Computed values

Within r²SCAN, YSeO3F (P21/m) (-1.5% [100] uniaxial strain) is found to have a unit-cell parameter a of 4.323 Å, a b-axis lattice constant of 7.018 Å, a cell parameter along the c axis of 6.588 Å, a mass per unit volume of 3.914 g/cm3, an average nearest-neighbor distance ⟨dNN⟩ of 1.848 Å and a smallest first-neighbour distance of yttrium of 2.156 Å.

Within r²SCAN, CsRbK4Te2H2 (I4/mmm) (-3% uniaxial strain along [110]) is found to have a unit-cell parameter a of 7.658 Å, a cell parameter along the c axis of 11.24 Å, a mass per unit volume of 3.188 g/cm3, an average nearest-neighbor distance ⟨dNN⟩ of 2.941 Å, a smallest first-neighbour distance of tellurium of 3.829 Å and a distance from tellurium to the furthest atom in its first coordination sphere of 3.940 Å.

Within r²SCAN, La6P2Se3S (C2) is found to have a unit-cell parameter a of 7.405 Å, a b-axis lattice constant of 12.89 Å, a cell parameter along the c axis of 7.409 Å, a mass per unit volume of 5.801 g/cm3, an average nearest-neighbor distance ⟨dNN⟩ of 2.978 Å and an angle between the a and c axes of the conventional cell of 109.5 °.

Within r²SCAN, CuPN2 (I-42d) is found to have a unit-cell parameter a of 4.461 Å, a cell parameter along the c axis of 7.692 Å, a mass per unit volume of 5.318 g/cm3 and an average nearest-neighbor distance ⟨dNN⟩ of 1.760 Å. In the lab, CuPN2 (I-42d) shows a = 4.503, c = 7.616 Å (powder X-ray diffraction).

Fr2NbSeCl5 (I4mm) was studied in r²SCAN, where its unit-cell parameter a equals 7.532 Å, its cell parameter along the c axis equals 10.66 Å, its mass per unit volume equals 4.367 g/cm3, its average nearest-neighbor distance ⟨dNN⟩ equals 2.719 Å, its smallest first-neighbour distance of niobium equals 2.333 Å and its distance from niobium to the furthest atom in its first coordination sphere equals 2.591 Å.

SnTaNbO6 (Cm) (-0.5% equibiaxial strain in (001)) was studied in HSE, where its unit-cell parameter a equals 9.899 Å, its b-axis lattice constant equals 3.820 Å, its cell parameter along the c axis equals 7.761 Å, its mass per unit volume equals 5.993 g/cm3, its average nearest-neighbor distance ⟨dNN⟩ equals 1.893 Å and its smallest first-neighbour distance of tin equals 2.155 Å.

Within r²SCAN, CdAlGaSe3Te (P1) is found to have a unit-cell parameter a of 5.891 Å, a b-axis lattice constant of 5.980 Å, a cell parameter along the c axis of 6.849 Å, a mass per unit volume of 4.883 g/cm3, an average nearest-neighbor distance ⟨dNN⟩ of 2.476 Å and a smallest first-neighbour distance of gallium of 2.428 Å.

MgVO2 (C2/m) was studied in HSE, where its unit-cell parameter a equals 5.099 Å, its b-axis lattice constant equals 3.024 Å, its cell parameter along the c axis equals 5.271 Å, its mass per unit volume equals 4.641 g/cm3, its average nearest-neighbor distance ⟨dNN⟩ equals 2.091 Å and its angle between the a and c axes of the conventional cell equals 109.2 °.

HfZrS4 (C2/m) (-1.5% [010] uniaxial strain) was studied in r2SCAN+D3(BJ), where its unit-cell parameter a equals 12.16 Å, its b-axis lattice constant equals 3.594 Å, its cell parameter along the c axis equals 6.337 Å, its mass per unit volume equals 4.843 g/cm3, its average nearest-neighbor distance ⟨dNN⟩ equals 2.535 Å and its smallest first-neighbour distance of sulfur equals 2.529 Å.

Within r2SCAN+D3(BJ), MoSTe (R3m) (+1% equibiaxial strain in (0001)) is found to have a unit-cell parameter a of 3.384 Å, a cell parameter along the c axis of 19.38 Å, a mass per unit volume of 6.625 g/cm3, an average nearest-neighbor distance ⟨dNN⟩ of 2.526 Å, a smallest first-neighbour distance of molybdenum of 2.433 Å and a distance from molybdenum to the furthest atom in its first coordination sphere of 2.713 Å.

Within r²SCAN, Co2ZrGe2 (I4/mmm) (+0.8% biaxial strain in the (110) plane) is found to have a unit-cell parameter a of 3.799 Å, a cell parameter along the c axis of 10.06 Å, a mass per unit volume of 8.103 g/cm3, an average nearest-neighbor distance ⟨dNN⟩ of 2.423 Å, a smallest first-neighbour distance of zirconium of 2.938 Å and a distance from zirconium to the furthest atom in its first coordination sphere of 3.152 Å.

Nb3V2Cr (Cmmm) (+1.2% biaxial strain in the (001) plane) was studied in r²SCAN, where its unit-cell parameter a equals 4.334 Å, its b-axis lattice constant equals 13.86 Å, its cell parameter along the c axis equals 3.103 Å, its mass per unit volume equals 7.708 g/cm3, its average nearest-neighbor distance ⟨dNN⟩ equals 2.667 Å and its smallest first-neighbour distance of niobium equals 2.665 Å.

greenockite (CdS) (+0.5% [1-100] uniaxial strain) was studied in r²SCAN, where its unit-cell parameter a equals 4.181 Å, its cell parameter along the c axis equals 6.764 Å, its mass per unit volume equals 4.703 g/cm3, its average nearest-neighbor distance ⟨dNN⟩ equals 2.548 Å, its smallest first-neighbour distance of cadmium equals 2.548 Å and its distance from cadmium to the furthest atom in its first coordination sphere equals 2.553 Å. In experiments on unstrained CdS (hexagonal, P63mc), a = 4.135, c = 6.749 Å and the density is 4.82 g/cm³ (298 K).

T-YNbO4 was studied in r²SCAN, where its unit-cell parameter a equals 5.198 Å, its cell parameter along the c axis equals 10.98 Å, its mass per unit volume equals 5.502 g/cm3, its average nearest-neighbor distance ⟨dNN⟩ equals 1.951 Å and its average distance d_avg from Y to the 8 nearest atoms equals 2.357 Å. In experiments on it, a = 5.16, c = 10.91 Å (scheelite) and the density is 5.7 g/cm³ (fergusonite, tetragonal, natural mineral).

VW (Fd-3m) was studied in r²SCAN, where its unit-cell parameter a equals 6.155 Å, its mass per unit volume equals 13.38 g/cm3, its average nearest-neighbor distance ⟨dNN⟩ equals 2.665 Å, its smallest first-neighbour distance of tungsten equals 2.665 Å and its distance from tungsten to the furthest atom in its first coordination sphere equals 2.665 Å.

Within HSE, CsIF2 (P63/mmc) is found to have a unit-cell parameter a of 4.963 Å, a mass per unit volume of 3.606 g/cm3 and an average nearest-neighbor distance ⟨dNN⟩ of 2.338 Å.